First-principles data

Calculations on alpha-iron(II) sulfate with DFT-r2SCAN yield a largest local spin magnetic moment μ_spin of 3.538 μ_B. Experimentally, FeSO4 (Cmcm) has an ordered moment of 4.1 μB (orthorhombic, for Fe, 4.2 K).
With HSE03, we obtain for the (010) surface plane of ZrVS4 in Pc, monoclinic (18.1 Å thick film) a largest local spin magnetic moment μ_spin of 1.774 μ_B.
With HSE12s, we obtain for the (001) surface plane of Nb4CrN5 in I4/m, tetragonal (6.5 Å thick film) a largest local spin magnetic moment μ_spin of 3.260 μ_B.
With DFT-HSE06, we obtain for CsRbVF2Br4 in I-4m2 a largest local spin magnetic moment μ_spin of 1.005 μ_B and a mixing energy relative to Rb2VF2Br4 and Cs2VF2Br4 in the I4/mmm structure of 3.089 meV/atom.
Calculations on rhenium at the copper position (Re_Cu) in T′-lanthanum cuprate in I4/mmm, tetragonal (1 of 5 replaced) with DFT-r2SCAN (remark: doubtful) yield a largest local spin magnetic moment μ_spin of 0.455 μ_B.
With optB86b-vdW+U, we obtain for Na2FeBr4 in Cmmm, orthorhombic a largest local spin magnetic moment μ_spin of 3.749 μ_B.
Calculations on Ca2LaRuO6 in R-3 with DFT-PBEsol yield a largest local spin magnetic moment μ_spin of 1.961 μ_B.
Calculations on the (010) surface plane of double perovskite Ca2FeOsO6 in P2_1/c, monoclinic (8.3 Å thick film) with r2SCAN+rVV10 yield a largest local spin magnetic moment μ_spin of 3.942 μ_B.
Calculations on Nb substituting for Ge in orthorhombic CuGeO3 in Pmma (1 in 6) with r2SCAN+rVV10 (remark: not the ground state) yield a largest local spin magnetic moment μ_spin of 0.646 μ_B.
Calculations on NaCrSi2O6 in C2/c, monoclinic with r2SCAN+rVV10 yield a largest local spin magnetic moment μ_spin of 2.549 μ_B. Experimentally, it has an ordered moment of 2.3 μB (for Cr).
Calculations on CrZrCN in R3m, rhombohedral with DFT-HSE06 (remark: not the ground state) yield a largest local spin magnetic moment μ_spin of 2.680 μ_B.
With DFT-PBEsol, we obtain for cobalt(III) phosphate (CoPO4) in Pnma, orthorhombic (remark: not the ground state; doubtful: the moment doesn't fit the electron count, so bands are partly filled on this k-mesh) a largest local spin magnetic moment μ_spin of 2.862 μ_B. Experiment gives CoPO4 (Pnma) an ordered moment of 3.1 μB (for Co, neutron powder diffraction).
Calculations on the (11-20) surface plane of TlMnVCl6 in P312, trigonal (6.3 Å thick film) with DFT-r2SCAN yield a largest local spin magnetic moment μ_spin of 4.409 μ_B.
With r2SCAN+D3(BJ)-ATM, we obtain for Mo substituting for Nb in InNbO4 in P2/c (1 in 4) (remark: doubtful: differences from other cells or methods may come from unequal k-meshes, smearings or other settings) a largest local spin magnetic moment μ_spin of 0.560 μ_B.
With DFT-r2SCAN, we obtain for the (010) surface plane of MgVO3 in Cmcm, orthorhombic (20.3 Å thick film) a largest local spin magnetic moment μ_spin of 0.801 μ_B.
Calculations on the (110) surface plane of thortveitite-type manganese(II) pyroarsenate (15.7 Å thick film) with DFT (LDA) (remark: not the ground state) yield a largest local spin magnetic moment μ_spin of 4.766 μ_B.
With DFT-r2SCAN, we obtain for the (001) surface of beta-BiFeO3 in Pnma (5.4 Å film) (remark: not the ground state) a largest local spin magnetic moment μ_spin of 3.896 μ_B.
Calculations on HfVF6 in Fm-3m, cubic with LDA+U yield a largest local spin magnetic moment μ_spin of 2.249 μ_B.
With r2SCAN+D3(BJ)-ATM, we obtain for a neutral La interstitial in La6IrO12 in R-3 (38-atom cell) (remark: doubtful: the run may have ended in a false, metastable or unconverged electronic or spin state) a largest local spin magnetic moment μ_spin of 0.892 μ_B.
With DFT-PBEsol, we obtain for NiTeO4 in P21/c a largest local spin magnetic moment μ_spin of 1.441 μ_B.
With DFT-r2SCAN, we obtain for Cd8AlZn15S24 in P3m1, trigonal (remark: doubtful: the moment doesn't fit the electron count, so bands are partly filled on this k-mesh) a largest local spin magnetic moment μ_spin of 0.023 μ_B.
Calculations on carbon at the oxygen position (C_O) (4-fold site) in CaIrO3-type magnesium metagermanate (1 of 30 replaced) with DFT-PBEsol (remark: doubtful: two programs disagree under PBEsol) yield a largest local spin magnetic moment μ_spin of 1.004 μ_B.
Calculations on Ba2UCoO6 in Fm-3m, cubic with DFT-HSE06 yield a largest local spin magnetic moment μ_spin of 2.645 μ_B.
With DFT-HSE06, we obtain for a two-dimensional structure of manganese disulfide (MnS2) in R-3m, rhombohedral (thickness of 4 layers) a largest local spin magnetic moment μ_spin of 3.433 μ_B.
With DFT-PBEsol, we obtain for the (110) surface plane of HfFe2Ge in Fm-3m, cubic (16.7 Å thick film) (remark: doubtful) a largest local spin magnetic moment μ_spin of 0.605 μ_B.
Calculations on the (100) surface plane of UVC2 in Pnma, orthorhombic (13.8 Å thick film) with DFT-PBEsol (remark: doubtful: differences from other cells or methods may come from unequal k-meshes, smearings or other settings) yield a largest local spin magnetic moment μ_spin of 1.313 μ_B.
Calculations on K2CoF6 in Fm-3m, cubic with DFT-HSE06 (remark: doubtful: the run may have ended in a false, metastable or unconverged electronic or spin state) yield a largest local spin magnetic moment μ_spin of 1.006 μ_B.
Calculations on the neutral nickel vacancy (V_Ni) (site 1 of 2) in CuNi2GeO6 in R3, rhombohedral (40-site supercell) with DFT-r2SCAN yield a largest local spin magnetic moment μ_spin of 1.505 μ_B.
Calculations on W substituting for As in H6AsNO4 in I-42d (1 in 4) with DFT-HSE06 (remark: doubtful: the cell's symmetry or starting geometry may have kept it from a lower structure) yield a largest local spin magnetic moment μ_spin of 0.158 μ_B.
Calculations on Cs2UI5Br in I4mm, tetragonal with DFT-HSE06 yield a largest local spin magnetic moment μ_spin of 1.962 μ_B.
Calculations on MoTlOI4 in C2, monoclinic with optB86b-vdW+U (remark: not the ground state) yield a largest local spin magnetic moment μ_spin of 1.006 μ_B.
Calculations on Ca3MnNiO6 in R-3c with PBEsol+SOC (remark: not the ground state) yield a largest local spin magnetic moment μ_spin of 2.602 μ_B and a maximum absolute local orbital moment of 0.123 μ_B. In experiments on it, the ordered moment is 2.2 μB (for Mn, neutron powder diffraction).